Simulation summary

We ran MS0 on trigonal PbSe₃Sr₂ [P-3m1] and found that its atomic volume is 30.7 Å³/atom.
When tetragonal MgN₄Sc₂Zr [I-42m] is calculated with r2SCAN+D3(BJ)-ATM, the atomic volume is 14.3 Å³/atom.
When tetragonal BeCdP₄SiSn [I-4] is calculated with PET-MAD-S 1.6 (machine-learned potential), the atomic volume is 20.8 Å³/atom.
When cubic Co₄MnSc [F-43m] is calculated with GAM, the atomic volume is 13.5 Å³/atom.
When Ge2SnTe4 [C2/m] is calculated with PET-OMAD-S (machine-learned potential), the atomic volume is 28.8 Å³/atom.
We ran r2SCAN meta-GGA on tetragonal GeN₄SiSr₂ [I-4] and found that its atomic volume is 13.7 Å³/atom.
When monoclinic Pb₅Se₇ [C2/m] is calculated with SevenNet-l3i5 (machine-learned potential), the atomic volume is 29.9 Å³/atom.
When cubic Pt₃RuSr₈ [Pm-3m] is calculated with GGA-PBEsol, the atomic volume is 31.7 Å³/atom.
When tetragonal Fe₃GeRh₄ [P4/mmm] (at 8 GPa) is calculated with SevenNet-l3i5 (machine-learned potential) (remark: doubtful: it relaxed to a cell whose proportions differ from the given one's by over 8%), the atomic volume is 12.9 Å³/atom.
We ran mBEEF on tetragonal CuInSn [P4₂/mmc] and found that its atomic volume is 21.2 Å³/atom.
Experiment gives unstrained AgGaSe2 (I-42d) a volume of 24.26 Å³/atom (diffraction). We ran optB86b-vdW on chalcopyrite AGSe (uniaxial strain ∥ [110]: +0.8%) and found that its atomic volume is 25.1 Å³/atom.
We ran GGA-PBEsol on Sr2Ga2Al2TeS7 [Cm] (-2.4% uniaxial strain along [100]) and found that its atomic volume is 23.6 Å³/atom.